compound & symmetry & system & measured & method & V/N [Å³ per atom] \\
\hline
ordered AlSe$_{0.25}$S$_{0.75}$ & P3m1 & - & - & LDA & 21.6 \\
ZrTaTi2Si4 & Cmmm & - & - & PBEsol & 15.4 \\
DyCr2BP & Cmcm & - & - & PBE & 14.0 \\
YLuO$_{3}$ (yttrium lutetium oxide) & P3m1 & - & - & MACE-MPA-0 (machine-learned potential) & 13.3 \\
Pd$_{2}$NiB$_{3}$ (palladium nickel boride) & Cmcm & +3% uniaxial strain along [010] & - & PBEsol & 9.5 \\
PbZn$_{2}$PSb & P4mm & at 4 GPa & - & PBE & 23.9 \\
24R-carborundum & R3m & +1.2% biaxial strain in the (0001) plane & unstrained SiC (24-layer polytype, R3m): volume 10.37 Å³/atom (diffraction) & MEAM (force field) & 10.6 \\
IrNiCu4Ga4 & P4mm & -0.75% uniaxial strain along [001] & - & SevenNet-l3i5 (machine-learned potential) & 13.3 \\
GaP (gallium monophosphide) & R-3m & +1.2% biaxial strain in the (0001) plane & unstrained GaP (F-43m): volume 20.24 Å³/atom (diffraction) & PBEsol & 20.6 \\
ZrAl$_{2}$ (zirconium dialuminide) & Fd-3m & - & - & PBEsol & 17.4 \\
ScAlO$_{3}$ (scandium orthoaluminate) & R32 & - & ScAlO3 (Pnma): volume 9.30 Å³/atom (293 K, diffraction) & PET-OMAD-S (machine-learned potential) & 10.0 \\
Ti$_{2}$VCN$_{2}$ & C2/m & -0.5% biaxial strain in the (100) plane & - & LDA & 9.0 \\
Li$_{2}$TaNbO$_{6}$ (lithium tantalum niobium oxide) & R-3 & - & - & revTPSS & 10.8 \\
ZrCl$_{4}$ (zirconium chloride) & P2/c & - & volume 27.82 Å³/atom (diffraction) & LDA & 24.4 \\
Ag-Li compound AgLi & P4/mmm & - & AgLi (Pm-3m): volume 15.90 Å³/atom (diffraction) & RPBE & 17.0 \\
MgZn$_{2}$O$_{3}$ (magnesium zinc oxide) & C2 & - & - & rigid-ion Morse (force field) & 11.8 \\